Compound & Symmetry & measured & Functional & Bulk modulus [GPa] \\
\hline
alpha-manganese(II,III) oxide & - & bulk modulus = 137 GPa (hausmannite, powder, isothermal, K' assumed 4, diamond anvil cell XRD) & PBEsol, Reuss's bound at 300 K, on the crystal relaxed again in that & 123 \\
triclinic copper tungstate & - & bulk modulus = 139 GPa & r2SCAN+D3, Reuss's bound, as under hydrostatic pressure & 100 \\
NaCl-type ytterbium monosulfide & - & bulk modulus = 74 GPa & r2SCAN & 70 \\
layered lithium cobalt oxide & - & bulk modulus = 149 GPa (powder, high-pressure X-ray diffraction) & HSE06+D3, Reuss's bound, as under hydrostatic pressure & 174 \\
rock-salt barium oxide & - & bulk modulus = 75.4 GPa (rock salt, 298 K, adiabatic, Hill average of single-crystal constants, ultrasonic pulse) & PBEsol & 78 \\
rhombohedral antimony telluride & R-3m & bulk modulus = 30.2 GPa (powder, high-pressure X-ray diffraction) & SCAN, Reuss's bound, as under hydrostatic pressure & 11 \\
pyrite iron disulfide & - & bulk modulus = 143 GPa (pyrite, from single-crystal elastic constants) & rVV10 & 143 \\
fluorite-type strontium chloride & - & bulk modulus = 32.83 GPa (fluorite, 300 K, isothermal, from single-crystal constants, pulse ultrasonic elastic constants) & r2SCAN+D3 & 39 \\
rock-salt titanium carbide & Fm-3m & bulk modulus = 240 GPa & PBEsol & 268 \\
Gd3Ga5O12 garnet & - & bulk modulus = 172 GPa (garnet, single crystal, 298 K, from single-crystal stiffnesses) & r2SCAN+D4 & 177 \\
wurtzite ZnO & P63mc & bulk modulus = 139.9 GPa (ultrasonics) & AM05 & 140 \\
clausthalite (lead selenide) & - & bulk modulus = 50 GPa & vdW-DF3-opt2 & 52 \\
312 MAX phase Ti3GeC2 & - & bulk modulus = 179 GPa (anvil cell compression) & vdW-DF3-opt2 & 185 \\
rhombohedral BiFeO3 & R3c & bulk modulus = 100 GPa (powder, synchrotron XRD in a diamond anvil cell at room temperature) & vdW-DF2 & 82 \\
AlB2-type vanadium diboride & - & bulk modulus = 322 GPa & HSEsol & 326 \\
fluorite-type AuGa2 & - & - & MS2 & 89 \\